formula, symmetry, case, method, result, lab value
LiNbO3-type MgTiO3, R3c, "-1.5% uniaxial strain along [0001], other dimensions held", HLE17, theoretical smallest direct gap 3.508 eV, "unstrained MgTiO3 (geikielite, R-3): band gap = 3.7 eV"
orthorhombic barium disilicide, "Pnma, no. 62", "+1.5% uniaxial strain along [001], other dimensions held", DD-r2SCANH, theoretical smallest direct gap 1.604 eV, "BaSi2 (Pnma): smallest direct gap = 1.39 eV (film, 500 nm, 295 K, direct absorption edge from photocurrent spectrum)"
triclinic Ga₂MgTe₃Se, "P1, no. 1", -, r2SCAN meta-GGA, theoretical smallest direct gap 2.031 eV, -
tetragonal copper indium telluride, "I-42d, no. 122", +1.8% shear strain between [110] and [001], HSE06 hybrid DFT, theoretical smallest direct gap 0.997 eV; energy relative to the unstrained cell 0.909 meV/atom; shear stress 0.529 GPa, "unstrained CuInTe2 (chalcopyrite, I-42d): band gap = 0.95 eV (298 K)"
orthorhombic Ca₄NAsTe, "Cmcm, no. 63", -, HSE06 hybrid DFT, theoretical smallest direct gap 1.854 eV, -
monoclinic Nb₂GaInMg₄N₈, "Pm, no. 6", -, r2SCAN meta-GGA, theoretical smallest direct gap 3.348 eV, -
monoclinic SnZn₂Te₂Se₂, "P2, no. 3", at 4 GPa, HSE06 hybrid DFT, theoretical smallest direct gap 0.545 eV, -
MgSe, P42/mnm, -, HSE06 hybrid DFT, theoretical smallest direct gap 3.622 eV, "MgSe (zinc blende, F-43m): band gap = 4.05 eV (300 K)"